Simulation summary

TlGeSbI6 in P312 by HSE => calculated energy gap 2.2 eV
K3RbPd2H4 in Amm2 by HSE => calculated energy gap 1.5 eV
Al3GaPNAs2 in Amm2 by PBEsol+D3(BJ) (remark: doubtful: it includes the strain energy of another functional's geometry) => Al₃GaN₂As₂–Al₃GaP₂As₂ mixing energy (Amm2 endmembers as reference) 84.45 meV per atom
trigonal Mg₂Pd₃Sb in No. 164, biaxially strained by +2.4% in the (0001) plane by PET-MAD-S 1.6 (machine-learned potential) => softest optical mode frequency at q = 0 (negative if unstable) 57.11 cm-1
monoclinic LiScI₄ in No. 10 by r2SCAN+D3(BJ) => cell volume per atom 34 A^3/atom
In2BiSb in P4mm by r²SCAN (remark: doubtful: it relaxed to a cell whose proportions differ from the given one's by over 8%) => average DOS within approximately ±0.4 eV of the Fermi level 0.326 states/eV per atom, frequency of the highest optical mode at Γ in the computed cell 149.3 cm-1, InBi–InSb mixing energy (P4/nmm endmembers as reference) 0.544 meV per atom
monoclinic Ag₂InGaGeO₆ in No. 5 by r²SCAN => orientationally averaged effective hole mass (harmonic average) 1.808 m_e, frequency of the highest optical mode at Γ in the computed cell 652.7 cm-1, Ag₂In₂GeO₆–Ag₂Ga₂GeO₆ mixing energy (C2/m endmembers as reference) 14.89 meV per atom
orthorhombic Ta₆Cu₃Ag in No. 38 by PET-OMAD-S (machine-learned potential) => heat of formation 0.1 eV/atom
SrMg2Al2 in I4/mmm by HSE => heat of formation 0.0 eV/atom
orthorhombic SrZnO₂ in No. 63 by B1WC => calculated energy gap 3.5 eV [experimental value: SrZnO2 (Pnma): band gap = 3.95 eV (nanostructure, optical absorption edge)]
tetragonal BeGeN₂ in No. 122 by GGA-PBEsol => softest optical mode frequency at q = 0 (negative if unstable) 255.4 cm-1, mean phonon thermal conductivity κph at a temperature of 300 K 79.79 W/m-K, in-plane (⊥ c) lattice thermal conductivity at room temperature 75.68 W/m-K, κph ∥ c at room temperature 88.00 W/m-K, Tr(κL)/3 at room temperature with zero isotopic mass variance 98.69 W/m-K, mean electronic dielectric constant ε∞ 5.281
rhombohedral Pb₂Zn₃Se₃Te₂ in No. 160 by r²SCAN => CBM effective mass 0.61 m_e
SnGe3 in Imm2 by PET-OMat-S (machine-learned potential) => cell volume per atom 27 A^3/atom
tetragonal ZnIn₂SnP₄ in No. 121 by MACE-MPA-0 (machine-learned potential) => bulk modulus K 68 GPa
Sc2AlN3 in P-3m1, -1% biaxial strain in the (0001) plane by HSE => calculated energy gap 1.4 eV
tetragonal Ga₂AlBAs₄ in No. 111 by r²SCAN => bulk modulus K 85 GPa
trigonal BaBeAsH in No. 156 by r²SCAN => a 4.128 angstrom, lattice parameter c 5.019 angstrom, ρ 4.982 g/cm³, nearest-neighbor distance averaged over all atoms 1.955 angstrom, As–neighbour distance averaged over the 3 closest atoms 2.423 angstrom
orthorhombic ordered Ta₁.₅Nb₂.₅Au in No. 38 by LDA => average DOS within approximately ±0.4 eV of the Fermi level 0.964 states/eV per atom
NiSi in P4/nmm by HSEsol+SOC => average DOS within approximately ±0.2 eV of the Fermi level 0.207 states/eV per atom, Fermi velocity averaged over the Fermi surface 7.489 10⁵ m/s
cubic VSi in No. 198 by r²SCAN (remark: without LO-TO splitting) => maximum zone-center phonon frequency (no LO-TO splitting) 474 cm-1
BaMg2P2 in P-3m1 by HSE => calculated energy gap 1.8 eV
Cu3Au-type Ni₃Sn, biaxially strained by -1.5% in the (001) plane by HSE => calculated energy gap 0.0 eV [experimental value: unstrained Ni3Sn (P63/mmc): band gap = 0 eV (a metal, no gap)]
monoclinic Ag₂N₂C₂SO in No. 6 by LDA => calculated lowest direct bandgap 2.299 eV
FeScF6 in R-3 by r2SCAN+rVV10 (remark: doubtful) => CBM effective mass 5.29 m_e
tetradymite-type Te₂Bi₂Se in No. 166 by r2SCAN+D3(BJ) => calculated energy gap 0.5 eV [experimental value: band gap = 0.3 eV (kawazulite, rhombohedral tetradymite-type, single crystal, 295 K, infrared reflectance with Kramers-Kronig analysis)]
BaLaSn2Ge2 in P-3m1 by r2SCAN+D3(BJ) => average DOS within approximately ±0.2 eV of the Fermi level 0.455 states/eV per atom
Co2Zn2Ge in P-3m1 by SCAN => heat of formation 0.0 eV/atom
hexagonal SrAg₅ in No. 191, fixed SrMg₅ cell by LDA (VWN) => average DOS within approximately ±0.2 eV of the Fermi level 0.408 states/eV per atom
tetragonal AlYSn₂ in No. 139, fixed MgYSn₂ cell by GGA-PBEsol => bulk resistivity at room temperature 19 uOhm cm
tetragonal ordered K₀.₅Na₁.₅PtH₂ in No. 115 by PET-OMAD-S (machine-learned potential) (remark: without LO-TO splitting) => maximum zone-center phonon frequency (no LO-TO splitting) 2003 cm-1
SrCd2Al3 in P6/mmm by optB88-vdW => heat of formation -0.1 eV/atom
tetragonal NiGe in No. 129 by r²SCAN (remark: without LO-TO splitting) => maximum zone-center phonon frequency (no LO-TO splitting) 287 cm-1